First-principles data

Compound  Symmetry  System  Functional  Remark  Result  lab value
bcc Au  -  -  GGA-PBEsol  -  volume 17 Å³ per atom  Au (Fm-3m): volume 16.96 Å³/atom (diffraction)
PdPBr  P212121  ε_biax = -1.5% in the (100) plane, all other strains zero  GGA-PBEsol  -  calculated band gap 0.1 eV  -
MnRuAs  P-62m  biaxial ε_∥ = -2%, (0001) plane  GGA-PBE  doubtful  energy relative to the unstrained cell 10.85 meV/atom  -
Y3In5N8  Cmm2  with the lattice vectors of Y3Sc5N8  PW91  -  mean electron mass 0.20 electron masses  -
GeSi2  Imma  at 3 GPa  GGA-PBEsol  -  hole mass (harmonic mean over directions) 0.188 m_e  -
In2GaTe3  Immm  -  r²SCAN  -  volume 29 Å³ per atom  -
TiVO4  I-4m2  started as F222  r2SCAN+D3(BJ)-ATM  doubtful: it includes the strain energy of another functional's geometry  energy of formation -2.9 eV per atom  -
SnSiC2  P3m1  -  PBE+D3(BJ)  -  volume 13 Å³ per atom  -
SbVC2  P63mc  -  GGA-PBE  -  density of states within about 0.2 eV of the Fermi level 0.603 states/eV per atom  -
ScInO3  R-3  ε_biax = +1% in the (0001) plane, all other strains zero  GGA-PBEsol  without LO-TO splitting  top optical phonon 583 cm⁻¹  -
Ca2H2ClBr  P4mm  biaxial ε_∥ = -1%, (001) plane  PBE+D3(BJ)  -  volume 18 Å³ per atom  -
MgCuAl4O8  F-43m  -  GGA-PBE  doubtful  density of states within about 0.4 eV of the Fermi level 0.238 states/eV per atom; spin polarisation near the Fermi level -79.86 %  -
AuNiPdIn  P3m1  -  DFT-LDA  doubtful: it includes the strain energy of another functional's geometry  energy of formation 0.1 eV per atom  -
HfZrO4  R-3m  -  GGA-PBEsol  -  mean electron mass 0.93 electron masses  -
LaNiBN  P4/nmm  biaxial ε_∥ = +2.4%, (110) plane  r²SCAN  -  density of states within about 0.2 eV of the Fermi level 0.451 states/eV per atom; energy relative to the unstrained cell 12.93 meV/atom; mean in-plane stress, positive in tension 6.413 GPa  -
Hf4Ir7Co  C2/m  -  BLYP  doubtful: it includes the strain energy of another functional's geometry  energy of formation -0.6 eV per atom  -
ZnAl  R-3m  -  DFT-LDA  -  volume 15 Å³ per atom  -
defect chalcopyrite HgAl2Se4  I-4  +1.5% biaxial strain in the (110) plane  GGA-PBEsol  -  energy relative to the unstrained cell 2.566 meV/atom; mean in-plane stress, positive in tension 1.094 GPa  -
cubic Pb2LuNbO6  -  -  MACE-MPA-0 (machine-learned potential)  -  volume 15 Å³ per atom  -
Li3SI  R3  -  PBE+D3(BJ)  -  elastic Debye temperature 266.3 K  -
TiWRuCu  P4mm  -  LAK  doubtful: it includes the strain energy of another functional's geometry  energy of formation 0.1 eV per atom  -
Fe2CoNi  P4/mmm  -  MACE-MPA-0 (machine-learned potential)  doubtful: it relaxed to a cell whose proportions differ from the given one's by over 8%  volume 12 Å³ per atom  -
WMoS3Se  P3m1  -  PBE+D3(BJ)  -  energy of formation -0.9 eV per atom  -
ReB4  Immm  -  MACE-MPA-0 (machine-learned potential)  -  energy of formation -0.1 eV per atom  -
Ba2Ti2N3F3  Cm  +2.4% biaxial strain in the (010) plane  GGA-PBE  -  volume 16 Å³ per atom  -
Ge3Si7  R3m  biaxial ε_∥ = -0.8%, (010) plane  GFN1-xTB (tight binding)  doubtful: the gap is so narrow that the bands may be inverted  mean electron mass 0.35 electron masses  -
SiSe2  P3121  +0.5% biaxial strain in the (0001) plane  GGA-PBEsol  -  calculated band gap 1.4 eV  unstrained SiSe2 (phase not stated): band gap 2.4 eV
B2 MnV  -  -  DFT-LDA  -  density of states within about 0.2 eV of the Fermi level 0.372 states/eV per atom; mean Fermi velocity 5.061 10⁵ m/s  -
Cd3ZnS4  Pm  with the lattice vectors of Cd3ZnSe4  r²SCAN  -  calculated smallest direct gap 1.377 eV  -
IrCo3GeSi3  R3  -  GGA-PBE  -  energy of formation -0.5 eV per atom  -
Ag3CuS2  Ibam  -  GGA-PBEsol  -  energy of formation 0.0 eV per atom  -
Ba2AlSbO6  P4/mmm  -  r2SCAN+D3(BJ)-ATM  -  shear modulus (Hill average) 113.2 GPa; Young's modulus (Hill average) 274.7 GPa; elastic constant C11 305.1 GPa; elastic constant C12 105.1 GPa; elastic constant C13 102.8 GPa  -